When LaYSbO2 (I4mm) is calculated with r²SCAN, the formation energy is -2.95 eV atom⁻¹.
When Sc2FeS4 (I41/amd, no. 141) is calculated with r²SCAN, the density of states N(E) averaged over approximately EF ± 0.4 eV is 0.399 states/eV per atom, the spin polarization near EF is -98.47 % and the maximum atom-resolved spin moment is 3.391 μB.
We ran r²SCAN on Ni2CuAl4 (R3m, no. 160) and found that its density of states N(E) averaged over approximately EF ± 0.2 eV is 0.422 states/eV per atom.
We ran HSE06 on Ag5Se4 (I4/m, no. 87) and found that its density of states N(E) averaged over approximately EF ± 0.4 eV is 0.358 states/eV per atom.
We ran HSE06 on the Ba3ZnN2O(110) surface (P4/mmm, no. 123) (t_film = 8.6 Å) and found that its VBM depth below vacuum is 2.80 eV.
When Br substituting for Te in Ca2TeCl2 (P-3m1) (1 in 6) is calculated with HLE17, the maximum atom-resolved spin moment is 0.059 μB.
When Zn_Rh^{0} in Sc2Rh4ZnGa (P4/mmm, no. 123) (32 atoms/cell) is calculated with MS-B86bl, the density of states N(E) averaged over approximately EF ± 0.4 eV is 0.270 states/eV per atom.
When the ScIn4N5(010) surface (Cm, no. 8) (t_film = 5.3 Å) is calculated with r²SCAN, the conduction band minimum below the vacuum level is 4.02 eV.
When the Pt4Zn3Ga(100) surface (I4/mmm, no. 139) (t_film = 10.0 Å) is calculated with HISS, the density of states N(E) averaged over approximately EF ± 0.2 eV is 0.284 states/eV per atom.
When V_Mn^{0} in a sheet of MnTeMoO6 (36 atoms/cell) is calculated with r²SCAN (remark: doubtful), the conduction band minimum below the vacuum level is 6.03 eV.
When VNi2Al3 (P4/mmm, no. 123) is calculated with rMS-RPBEl (remark: doubtful: it includes the strain energy of another functional's geometry), the formation energy is -0.54 eV atom⁻¹.
When Cs4RhO4 (C2/m, no. 12) is calculated with M06-SX, the maximum atom-resolved spin moment is 1.774 μB and the median energy of optical excitations is 8.764 eV.
When Br_Te (6-fold site) in a sheet of VTe5 (1 in every 30 substituted) is calculated with r²SCAN, the length of lattice vector a is 3.901 Å, the b-axis length is 13.79 Å, the height difference Δz between the highest and lowest atoms is 4.953 Å, the average distance from the dopant site to its 6 nearest neighbors is 3.091 Å and the change in the in-plane area per atom is 0.281 %.
When the BaZnP(110) surface (C2/m, no. 12) (t_film = 11.7 Å) is calculated with r²SCAN, the surface formation energy is 0.81 J m-2.
When Ir3Rh5 (P4/mmm, no. 123) is calculated with MACE-MPA-0 (machine-learned potential), the elastic stiffness constant C44 is 214.6 GPa, the isotropic Poisson ratio (VRH) is 0.279, the longitudinal sound speed in the polycrystalline material is 6.072 km s⁻¹, the polycrystalline transverse sound velocity is 3.363 km s⁻¹ and the Debye temperature from elastic constants is 460.3 K.
We ran rVV10 on osmium tetrachloride (OsCl4) (Cmmm, no. 65) and found that its maximum atom-resolved spin moment is 1.135 μB.
We ran r²SCAN+SOC on the Ti4Ru(11-20) surface (R-3m, no. 166) (t_film = 4.4 Å) and found that its density of states N(E) averaged over approximately EF ± 0.2 eV is 1.581 states/eV per atom.
When the TaSn(001) surface (P213, no. 198) (t_film = 13.5 Å) is calculated with HSE06, the work function Φ is 4.17 eV.
We ran PBEsol on Mg2CdHgSe4 (P3m1, no. 156) and found that its elastic stiffness constant C13 is 35.69 GPa, its elastic stiffness constant C33 is 73.59 GPa, its elastic stiffness constant C44 is 12.67 GPa, its isotropic Poisson ratio (VRH) is 0.368, its longitudinal sound speed in the polycrystalline material is 3.642 km s⁻¹ and its polycrystalline transverse sound velocity is 1.666 km s⁻¹.
When the (11-20) surface of Fe2CoNi3 (P-3m1) (4.9 Å film) is calculated with HSEsol (remark: doubtful: it includes the strain energy of another functional's geometry), the surface formation energy is 2.01 J m-2.
We ran HSEsol on C_O (4-fold site) in M'-gadolinium tantalate (1 in every 16 substituted) and found that its computed maximum bandgap in the neighbourhood of the Fermi energy is 3.274 eV, its computed HOMO-LUMO energy gap ΔEHL is 3.274 eV, its net spin magnetization integrated over the cell is 28 μB and its maximum atom-resolved spin moment is 6.940 μB.
We ran r²SCAN+SOC on Ag_Pt^{0} in Y2PtAg (P4/mmm, no. 123) (32 atoms/cell) and found that its density of states N(E) averaged over approximately EF ± 0.4 eV is 0.630 states/eV per atom.
We ran r²SCAN on InAs (P42/mnm) and found that its atomic volume is 30.0 Å3/atom. As measured, InAs (F-43m) has a volume of 27.79 Å³/atom (diffraction).
When a neutral W interstitial in Ba2La2ZnW2O12 (R-3) (38-atom cell) is calculated with r²SCAN, the computed maximum bandgap in the neighbourhood of the Fermi energy is 1.324 eV and the computed HOMO-LUMO energy gap ΔEHL is 0.000 eV. Experimentally, undoped Ba2La2ZnW2O12 (R-3) has a band gap of 3.75 eV (powder, diffuse reflectance).